DFT results

compound, symmetry, measured, functional, remark, Eg (HSE06) [eV]
NiO2, Pnnm, -, HSE06, -, 0.58
Ca3Cu2O4Cl2, I4/mmm, "band gap = 1.4 eV (single crystal, 77 K, scanning tunnelling spectroscopy)", HSE06, -, 2.71
Cs4VSiP4, P42/m, -, HSE06, -, 0.72
La2NiVO6, P21/c, -, HSE06, -, 2.60
Ca2CuO2Cl2, I4/mmm, "band gap = 2.0 eV (single crystal, 77 K, scanning tunnelling spectroscopy)", HSE06, -, 3.05
Cs2CuBeF6, P21/m, -, HSE06, -, 4.75
Cs3V7O16, R3m, -, HSE06, -, 1.14
PaVF6, Fm-3m, -, HSE06, -, 3.36
Mn2VO6, P42/mnm, -, HSE06, -, 1.23
K3NdIr2O9, P-3m1, -, HSE06, 4f levels left out, 1.70
MgFe2O4, R3m, -, HSE06, -, 2.58
AgCuMnO4, P2/m, -, HSE06, -, 0.00
NeFeF3, Pm-3m, -, HSE06, -, 5.55
FeVO3, R3c, -, HSE06, -, 2.28
NaEuYF6, P3, -, HSE06, -, 3.21
Ti3O5, C2/m, "band gap = 0.3 eV (single crystal, 295 K, onset of optical conductivity from polarized reflectivity)", HSE06, -, 0.00
Li4Ni3Fe4O11, Imm2, -, HSE06, -, 2.19
LiV2F6, P312, -, HSE06, -, 1.13
Mn5O8, C2/m, -, HSE06, -, 2.30
Ca2CrNbO6, P21/c, -, HSE06, -, 3.68
Ce2Yb7O10, P2/m, -, HSE06, -, 0.38
Rb2MnPdBr6, P4/mbm, -, HSE06, -, 1.29
Cu3FePdO8, R3m, -, HSE06, -, 2.00
He2MnMoF6, Fm-3m, -, HSE06, -, 2.27
layered double perovskite BaLaCo2O6, -, -, HSE06, -, 0.00
Na2WTcO6, P21/c, -, HSE06, -, 1.21
CrVO4, I41md, CrVO4 (phase II): band gap = 2.6 eV, HSE06, -, 1.23
Fe5Ti3O12, P1, -, HSE06, -, 1.56
tetragonal PdO, P42/mmc, band gap = 1.0 eV, HSE06, -, 0.90
Cd2Cr3RhTe8, C2/c, -, HSE06, -, 0.38
Ni2O3, R-3, -, HSE06, -, 1.82
Ba3CoO4, C2/c, -, HSE06, -, 3.40